formula; symmetry; method; result; experiment
Sr4SbPO; I4mm; HSE06; "computed E_g (direct) 1.81 eV; computed electronic band gap E_g with SOC included 1.64 eV; computed direct gap E_g,dir with spin-orbit coupling included 1.67 eV"; -
FrZnAmSe3; Cmcm; HSE06; computed E_g (direct) 1.54 eV; -
Cs3LaAc2S6; C2/m; HSE06; "computed E_g (direct) 3.56 eV; computed electronic band gap E_g with SOC included 3.42 eV; computed direct gap E_g,dir with spin-orbit coupling included 3.47 eV"; -
RbBiAuCl6; C2; r2SCAN+rVV10; "computed E_g (direct) 0.89 eV; computed electronic band gap E_g with SOC included 0.75 eV"; -
Cs2GeB4S9; C2; r2SCAN+rVV10; computed E_g (direct) 2.61 eV; -
NaIn2PaBr8; P2/m; HSE06; "computed E_g (direct) 1.33 eV; computed electronic band gap E_g with SOC included 1.13 eV; computed direct gap E_g,dir with spin-orbit coupling included 1.13 eV"; -
double perovskite Ba2CdWO6; Fm-3m; HSE06; "computed E_g (direct) 4.74 eV; computed electronic band gap E_g with SOC included 4.45 eV; computed direct gap E_g,dir with spin-orbit coupling included 4.67 eV"; -
Ca4Bi2Te; I-42d; r2SCAN+rVV10; "computed E_g (direct) 1.61 eV; computed electronic band gap E_g with SOC included 0.98 eV"; -
ordered Sr0.5Ca0.5I2; P2/m; HSE06; "computed E_g (direct) 4.52 eV; computed electronic band gap E_g with SOC included 4.20 eV; computed direct gap E_g,dir with spin-orbit coupling included 4.22 eV"; -
NiTcF6; R-3; HSE06; computed E_g (direct) 4.89 eV; -
RaAl2Sb2O7; R32; r2SCAN; "computed E_g (direct) 4.06 eV; computed electronic band gap E_g with SOC included 3.83 eV"; -
Na3AlAs2; Ibam; HSE06; "computed E_g (direct) 1.75 eV; computed electronic band gap E_g with SOC included 1.64 eV"; -
NaEuTiNbO6F; Imma; HSE06; computed E_g (direct) 2.37 eV; -
Sc2OSe2; Ibam; HSE06; "computed E_g (direct) 1.84 eV; computed electronic band gap E_g with SOC included 0.55 eV"; -
C4H7CdN3O6S; P-1; HSE06; "computed E_g (direct) 4.32 eV; computed electronic band gap E_g with SOC included 4.24 eV"; -
Rb3Sr2RuO6; C2/m; HSE06; computed E_g (direct) 3.04 eV; -
LaInTeO6; P-31c; GW (G0W0@r2SCAN); "computed E_g (direct) 5.45 eV; Z_VBM 0.77; quasiparticle residue at the bottom of the conduction band 0.83; computed electronic band gap E_g with SOC included 5.40 eV; computed direct gap E_g,dir with spin-orbit coupling included 5.44 eV"; -
Rb4BeBr6; Cm; HSE06; "computed E_g (direct) 5.09 eV; computed electronic band gap E_g with SOC included 5.00 eV"; -
Heusler compound Ru2CrSi; -; HSE06; computed E_g (direct) 0.57 eV; -
K2CaMgSb2; P-4m2; HSE06; "computed E_g (direct) 1.98 eV; computed electronic band gap E_g with SOC included 1.80 eV; computed direct gap E_g,dir with spin-orbit coupling included 1.80 eV"; -
ZnIn2Cl8; C2/m; HSE06; "computed E_g (direct) 4.35 eV; computed electronic band gap E_g with SOC included 4.27 eV"; -
K2SbBr5; C2; HSE06; "computed E_g (direct) 2.36 eV; computed electronic band gap E_g with SOC included 2.27 eV; computed direct gap E_g,dir with spin-orbit coupling included 2.30 eV"; -
Ca2GaRhO5; Cmc21; HSE06; "computed E_g (direct) 3.32 eV; computed electronic band gap E_g with SOC included 3.32 eV"; -
MgVF6; C2; HSE06; computed E_g (direct) 3.23 eV; -
Li2V2Se3S; P3m1; HSE06; computed E_g (direct) 1.36 eV; -
KMnHP3O10; C2/c; HSE06; computed E_g (direct) 2.63 eV; -
N; R-3c; HSE06; "computed E_g (direct) 9.68 eV; computed electronic band gap E_g with SOC included 9.63 eV"; N2 (Pa-3): optical gap 8.5 eV (film, 6 K, VUV absorption)
K2ThCl6; P21/c; r2SCAN+rVV10; "computed E_g (direct) 5.32 eV; computed electronic band gap E_g with SOC included 5.25 eV"; -
Li2ThS3; C2/m; r2SCAN; "computed E_g (direct) 2.96 eV; computed electronic band gap E_g with SOC included 2.84 eV"; -
PbAu2F8; I422; HSE06; "computed E_g (direct) 4.20 eV; computed electronic band gap E_g with SOC included 3.59 eV; computed direct gap E_g,dir with spin-orbit coupling included 4.04 eV"; -
MgSO3; P21/c; HSE06; "computed E_g (direct) 6.73 eV; computed electronic band gap E_g with SOC included 6.72 eV"; -
Na3CeY2O6; C2/m; HSE06; computed E_g (direct) 3.07 eV; -